Simulation summary

formula  symmetry  system  theory  remark  ΔH<sub>f</sub> [eV/atom]  observed
BaPbSn2O6  Pmm2  -  DFT-PBE  -  -1.8  -
InAlAsSb  Pmn21  -  DFT-PBE  -  -0.2  -
TiSnSi<sub>2</sub>O<sub>8</sub>  #156  -  DFT-PBEsol  -  -2.5  -
Li<sub>2</sub>Pd<sub>3</sub>SN<sub>8</sub>  #166  -  DFT-PBE  -  0.9  -
AlB<sub>2</sub>N<sub>3</sub>  #156  -  DFT-PBEsol  -  -1.1  -
Ge<sub>2</sub>STe  #8  -  DFT-PBEsol  -  -0.2  -
AlIn<sub>5</sub>P<sub>2</sub>As<sub>3</sub>Sb  #1  -  PET-MAD-S 1.6 (machine-learned potential)  -  -0.4  -
rhombohedral bismuth triselenide  #166  free-standing 2D crystal, 1L nanosheet  r2SCAN+D3(BJ)  -  -0.4  -
Hf<sub>2</sub>Sn<sub>2</sub>Se<sub>3</sub>S<sub>5</sub>  #8  -  PBE+D3(BJ)  -  -1.0  -
cadmium orthostannate  #55  -  DFT (LDA)  doubtful: it includes the strain energy of another functional's geometry  -1.6  -
HfTiN  #65  -  DFT-PBE  -  -1.3  -
CsCd<sub>4</sub>P<sub>3</sub>  #166  -  DFT-PBEsol  -  -0.2  -
MgHg2Te3  I-4m2  -  LAK  doubtful: it includes the strain energy of another functional's geometry  -0.3  -
ZrAsBr  #156  free-standing 2D crystal, 1L nanosheet  PET-OMAD-S+D3(BJ) (machine-learned potential)  -  -0.9  -
Al3InSbAs3  R3m  -  DFT-PBE  -  -0.3  -
GeSSe  #156  free-standing 2D crystal, 1L nanosheet  PBE+D3  doubtful: it includes the strain energy of another functional's geometry  -0.1  -
CsRb<sub>7</sub>O<sub>4</sub>  #215  -  DFT-PBEsol  -  -1.0  -
Ti<sub>4</sub>Nb<sub>2</sub>C<sub>3</sub>N<sub>3</sub>  #6  -  PET-OMAD-S (machine-learned potential)  -  -1.3  -
LaNiSi<sub>2</sub>  #63  -  MACE-MPA-0 (machine-learned potential)  -  -0.8  -
Al<sub>2</sub>In<sub>2</sub>PAs<sub>3</sub>  #6  -  MACE-MPA-0 (machine-learned potential)  -  -0.4  -
Mn2Sb  P4/nmm  -  PET-OMat-S (machine-learned potential)  not the ground state  0.1  formation enthalpy -7.8 kcal/mol (298 K)
Rh3Ni2  C2/m  -  DFT-PBE  -  0.0  -
BaPbZrSnO6  F-43m  -  SevenNet-l3i5 (machine-learned potential)  -  -2.3  -
ZrSnSe4  C2/m  sheet, 1 layer  PBE+D3(BJ)  -  -0.7  -
AgInSeS  #24  -  SevenNet-0 (machine-learned potential)  -  -0.4  -
TaW2ZrSe6S2  Pm  -  PBE+D3(BJ)  -  -0.8  -
Ti<sub>6</sub>MoWC<sub>2</sub>N<sub>2</sub>  #5  -  PBE+rVV10L  doubtful: it includes the strain energy of another functional's geometry  -0.9  -
SiGe<sub>3</sub>C<sub>4</sub>  -  free-standing 2D crystal  PET-MAD-S 1.6 (machine-learned potential)  -  0.7  -
Ta<sub>2</sub>SeS<sub>3</sub>  -  free-standing 2D crystal  DFT-PBE  doubtful: it includes the strain energy of another functional's geometry  -1.0  -
PdAu<sub>2</sub>Ag  #10  -  DFT-PBEsol  -  -0.1  -
MgCd<sub>3</sub>S<sub>2</sub>Te<sub>2</sub>  #160  -  DFT-PBEsol  -  -0.6  -
NaCl-type indium(II) telluride  -  -  revPBE  -  -0.3  InTe (I4/mcm): formation enthalpy -71.2 kJ/mol, or -0.369 eV/atom (298.15 K, direct synthesis in a calorimetric bomb)